Calculated properties

Crystal, Symmetry, Case, Functional, Remark, Result, experiment
WTiSe3Te, -, isolated sheet, revPBE, doubtful, workfunction 5.33 eV, -
tetragonal CoNi3Ge2Si2, P4mm, +0.8% uniaxial strain along [001], GGA-PBEsol, -, DOS within ~0.2 eV of E_F 0.220 states/eV per atom; E_strain 0.667 meV/atom; uniaxial stress (tension positive) 2.256 GPa, -
KNO2, Cm, -, GGA-PBEsol, -, a-axis length 7.438 Å; lattice constant b 5.793 Å; unit cell dimension c 4.071 Å; volumetric mass density 1.918 g cm⁻³; mean nearest-neighbour distance 1.644 Å; conventional-cell β 122.8 °, density = 1.915 g/cm³ (monoclinic)
Ag, Im-3m, -, CHGNet 0.3.0 (machine-learned potential), -, volume per atom 18.0 Å³ per atom, Ag (Fm-3m): volume = 16.87 Å³/atom (diffraction)
monoclinic TiNb2TaC4, P2/m, -, r²SCAN, -, volume per atom 11.0 Å³ per atom, -
trigonal silicon nitride, P31c, on the lattice of Ge3N4, HSE06@PBE, -, calculated smallest direct gap 4.677 eV, "unstrained Si3N4 (P31c): optical gap = 5.6 eV (powder, diffuse reflectance edge)"
orthorhombic GeSiO4, Cmmm, "+2% uniaxial strain along [100], other dimensions held", GW (G₀W₀@PBE), -, calculated smallest direct gap 4.798 eV, -
orthorhombic HfZr2Se6, Immm, -, MACE-MPA-0 (machine-learned potential), -, volume per atom 23.2 Å³ per atom, -
tetragonal Rb3NbO8, I-42m, -, GGA-PBE, -, a-axis length 7.182 Å; unit cell dimension c 8.264 Å; volumetric mass density 3.719 g cm⁻³; mean nearest-neighbour distance 1.895 Å, "a = 7.061, c = 8.063 Å (single crystal, single-crystal X-ray diffraction)"
rhombohedral GaAlPSb, R3m, -, GGA-PBE, -, heat of formation -0.29 eV per atom, -
orthorhombic SrSnTi2O6, Amm2, -, MACE-MPA-0 (machine-learned potential), -, heat of formation -2.86 eV per atom, -
o-hafnium oxide, Pca21, -, GGA-PBE, -, static dielectric constant κ 23.4, "HfO2 (orthorhombic ferroelectric, Pca21): static permittivity = 30 (approximate value, polycrystalline film)"
orthorhombic dicalcium ruthenate, Cmce, +1.5% uniaxial strain along [010], GGA-PBEsol, -, a-axis length 12.42 Å; lattice constant b 5.314 Å; unit cell dimension c 5.194 Å; volumetric mass density 4.751 g cm⁻³; mean nearest-neighbour distance 2.052 Å; shortest O nearest-neighbour distance 1.919 Å, -
pyrite-type palladium diantimonide, -, -, GGA-PBE, -, a-axis length 6.562 Å; volumetric mass density 8.224 g cm⁻³; mean nearest-neighbour distance 2.717 Å, "a = 6.452 Å (pyrite type), density = 8.625 g/cm³ (pyrite, 298 K)"
rhombohedral NaBe2BO3F2, R32, at 5 GPa, r²SCAN, -, calculated VBM–CBM gap 7.82 eV, -
tetragonal Yb2SO, P4/mmm, -2% biaxial strain in the (001) plane, GGA-PBEsol, 4f levels left out, calculated VBM–CBM gap 1.71 eV, -
10H-zinc sulfide, P63mc, -1.6% biaxial strain in the (0001) plane, MACE-MPA-0 (machine-learned potential), -, volume per atom 19.8 Å³ per atom, "unstrained ZnS (10-layer polytype, P63mc): volume = 19.76 Å³/atom (diffraction)"
monoclinic SnSiO4, C2, "-3% biaxial strain in the (001) plane, other dimensions held", GGA-PBE, -, calculated VBM–CBM gap 2.86 eV, -
W3MoSe6Te2, Pmm2, +2% uniaxial strain along [001], GGA-PBEsol, "doubtful: the k-points may have missed a band edge, or a crossing of bands", m_e* 0.62 m_0, -
Ga4TeSe3, P3m1, at 1 GPa, HSE06@PBE, -, calculated smallest direct gap 1.093 eV, -
LaCrTeO6, P-31m, -, GGA-PBEsol, -, DOS within ~0.4 eV of E_F 0.406 states/eV per atom; spin polarisation of the electronic states near the Fermi level 52.61 %; maximum local spin moment 2.045 μB; E − E(P-31c ordering) 178.3 meV/atom, -
matlockite (PbFCl), -, at 6 GPa, PBE0@PBE, -, calculated smallest direct gap 5.287 eV, "PbFCl (P4/nmm) at ambient pressure: optical gap = 4.59 eV (single crystal, transmission edge)"
α-tin, -, -, GGA-PBEsol, -, volume per atom 34.7 Å³ per atom, volume = 34.19 Å³/atom (diffraction)
rhombohedral CaZrAs2, R-3m, -, BLYP, -, DOS within ~0.2 eV of E_F 0.146 states/eV per atom, -
rhombohedral SbB4As5, R3m, -, GGA-PBEsol, -, heat of formation 0.06 eV per atom, -
FeNi2TeO6, R3, -1% biaxial strain in the (0001) plane, GGA-PBE, not the ground state, ε_⊥ (normal to the (0001) plane) 1.029 %, -
orthorhombic BaPbTi2O6, Pmm2, "+2% uniaxial strain along [001], other dimensions held", GGA-PBEsol, -, E_strain 1.041 meV/atom; uniaxial stress (tension positive) 1.398 GPa, -
HfN, P63/mmc, "+2.4% uniaxial strain along [0001], other dimensions held", GGA-PBE, -, calculated VBM–CBM gap 0.00 eV, "unstrained HfN (Fm-3m): band gap = 0 eV (a metal, no gap)"
tetragonal germanium monoxide, P4/nmm, at 1.5 GPa, r2SCAN+rVV10, -, lowest Γ-point phonon frequency excluding acoustic modes (imaginary reported as negative) 131.2 cm^-1, -
rutile iridium oxide, -, -, GGA-PBEsol, -, DOS within ~0.2 eV of E_F 0.466 states/eV per atom, -
rhombohedral Co3SeSn2Te, R3m, -1.5% biaxial strain in the (10-10) plane, GGA-PBEsol, -, net spin moment 0.09 Bohr magnetons per atom, -
monoclinic SnGe4SiN8, Pm, -, GGA-PBEsol, -, a-axis length 8.060 Å; lattice constant b 3.107 Å; unit cell dimension c 8.153 Å; volumetric mass density 5.133 g cm⁻³; mean nearest-neighbour distance 1.821 Å; conventional-cell β 119.5 °, -